DFT results

Q: What does DFT (PBEsol) give for SSeSnZn (P6₃mc)?
A: The volume is 27 Å³/atom.

Task: estimate the PET-MAD-S 1.6 (machine-learned potential) result for Ag₂Ba₃Bi₄ (C2/m).
Answer: volume 36 Å³/atom

Task: estimate the PET-MAD-S 1.6 (machine-learned potential) result for GeInTe₂ (P4/mmm).
Answer: volume 28 Å³/atom

Task: estimate the DFT (PBEsol) result for α-CNb₂ (Pnma).
Answer: volume 14 Å³/atom

Q: What does DFT (PBEsol) give for Ge₃Sc₅ (P6₃/mcm) (-1.5% (0001) biaxial strain)?
A: The volume is 19 Å³/atom.

Q: What does DFT (PBEsol) give for Co4Ni (Immm) (-2% biaxial strain in the (100) plane)?
A: The volume is 10 Å³/atom.

Q: What does DFT (r2SCAN) give for In₄LaRhSi₂ (P4/mmm)?
A: The volume is 22 Å³/atom.

Task: estimate the DFT (PBEsol) result for cubic CaF₂ (-0.5% [111] uniaxial strain).
Answer: volume 13 Å³/atom
In the lab, unstrained CaF2 (Fm-3m) shows a volume of 13.58 Å³/atom (diffraction).

Q: What does DFT (PBEsol) give for InPt₂ (P6₃/mmc) (+2% (0001) biaxial strain)?
A: The volume is 17 Å³/atom.

Q: What does PET-MAD-S 1.6 (machine-learned potential) give for MgTcF6 (R-3) (at 5 GPa)?
A: The volume is 11 Å³/atom.

Q: What does hybrid DFT (HSE06) give for Cr₂InNaO₈ (C2/m)?
A: The volume is 15 Å³/atom.

Task: estimate the AM05 result for Al₂BaO₆Sn (P4/mmm).
Answer: volume 11 Å³/atom

Task: estimate the PET-OMat-S (machine-learned potential) result for BSn₃Zr₅ (P6₃/mcm) (-1% [11̄00] uniaxial strain).
Answer: volume 20 Å³/atom

Q: What does PET-OMAD-S (machine-learned potential) give for CdMgO₅Zn₃ (P1) (+1.2% [010] uniaxial strain)?
A: The volume is 13 Å³/atom.

Task: estimate the PET-MAD-S 1.6 (machine-learned potential) result for Ag₂GaSbTe₄ (Fmm2).
Answer: volume 33 Å³/atom

Q: What does DFT (PBEsol) give for IPbSbSe₂ (C2/m) (P = 4.5 GPa)?
A: The volume is 28 Å³/atom.

Q: What does DFT (r2SCAN) give for AuCu3-type NpPd₃?
A: The volume is 18 Å³/atom.
Measurements on NpPd3 (Pm-3m) find a volume of 17.17 Å³/atom (diffraction).

Task: estimate the PET-OMat-S (machine-learned potential) result for C₃Hf₂N₄Zr₅ (R3m) (P = 8 GPa).
Answer: volume 12 Å³/atom

Task: estimate the DFT (PBEsol) result for Co₃Ir₃W₂ (P6̄m2).
Answer: volume 13 Å³/atom

Q: What does PET-OMat-S (machine-learned potential) give for InMn₅ (Cmmm)?
A: The volume is 13 Å³/atom.

Task: estimate the r2SCAN+D3(BJ) result for 1T-TiSe2 (P-3m1).
Answer: volume 22 Å³/atom
When it is measured, the volume is 21.60 Å³/atom (diffraction).

Task: estimate the PET-OMat-S (machine-learned potential) result for Au₄In₂PSb (I4/mmm).
Answer: volume 22 Å³/atom

Task: estimate the DFT (PBEsol) result for OPt₂Se (P4/mmm).
Answer: volume 15 Å³/atom

Q: What does DFT (r2SCAN) give for HfMgPd₂ (Cmmm)?
A: The volume is 17 Å³/atom.

Task: estimate the SCAN+rVV10 result for OSmSn (P4/nmm).
Answer: volume 22 Å³/atom

Task: estimate the SCAN result for NbW₂ (Fd3̄m).
Answer: volume 17 Å³/atom

Task: estimate the r2SCAN+D3(BJ) result for Hf₂Se₇Ta₂Te (Pm).
Answer: volume 24 Å³/atom

Q: What does DFT (r2SCAN) give for Ge₅Sn (P2₁/m)?
A: The volume is 25 Å³/atom.

Q: What does DFT (PBEsol) give for Ag₂O₄SiZn (Pc) (-1.6% (001) biaxial strain)?
A: The volume is 13 Å³/atom.
Experiment gives unstrained Ag2O4SiZn (Pc) a volume of 12.98 Å³/atom (diffraction).

Q: What does DFT (r2SCAN) give for AsGa₅N₃P (R3m)?
A: The volume is 15 Å³/atom.

Task: estimate the BEEF-vdW result for Hf₃Ni₄ (I4/mmm).
Answer: volume 16 Å³/atom

Q: What does DFT (PBEsol) give for AlAu₂Cu₂Ga₃Ta₁₆ (I422)?
A: The volume is 17 Å³/atom.